{"compound": "CsPbCl2Br", "space_group": "P4/mmm", "system": "-2.4% biaxial strain in the (100) plane", "method": "DFT (PBE)", "calculated energy band gap [eV]": 1.8, "measured": "unstrained CsPbCl2Br (alloy, Pnma): band gap = 2.88 eV"}
{"compound": "D022-TiGa3", "method": "DFT (PBE)", "crystal density [g/cm3]": 6.697, "mean nearest-neighbour (NN) spacing [angstrom]": 2.688, "length of lattice vector a [angstrom]": 3.802, "c [angstrom]": 8.818, "⟨d⟩ from the Ti site to its 12 NNs [angstrom]": 2.837, "measured": "a = 3.789, c = 8.734 Å (D022)"}
{"compound": "WNbC2", "space_group": "Pmm2, No. 25", "method": "DFT (PBEsol)", "crystal density [g/cm3]": 11.56, "mean nearest-neighbour (NN) spacing [angstrom]": 2.200, "length of lattice vector a [angstrom]": 2.844, "unit-cell parameter b [angstrom]": 2.955, "c [angstrom]": 5.140, "⟨d⟩ from the Nb site to its 6 NNs [angstrom]": 2.250}
{"compound": "ordered Mg0.5Zn0.5Cl2", "space_group": "C2/m, No. 12", "system": "biaxial ε∥ = +1.2%, (100) plane", "method": "DFT (LDA)", "remark": "doubtful", "hole effective mass mh* harmonically averaged over directions [mₑ]": 1.791}
{"compound": "CdZn5S5Se", "space_group": "P3m1, No. 156", "system": "biaxial ε∥ = +0.8%, (10-10) plane", "method": "Stillinger-Weber (force field)", "average volume per atom [Å³ per atom]": 21}
{"compound": "Bi2FeAlO6", "space_group": "P4/mmm, No. 123", "method": "PBE+U", "remark": "doubtful", "net magnetic moment μ [μB/atom]": 0.5}
{"compound": "BaSr2Sb2", "space_group": "Cmc21, No. 36", "method": "PBE+D3", "remark": "doubtful: it relaxed to a cell whose proportions differ from the given one's by over 8%", "average volume per atom [Å³ per atom]": 41}
{"compound": "Zr2Ag", "space_group": "I4/mmm, No. 139", "method": "DFT (LDA)", "electronic DOS in a window of about ±0.2 eV centered on the Fermi energy [states/eV per atom]": 0.635, "mean Fermi velocity ⟨vF⟩ [10⁵ m/s]": 4.147}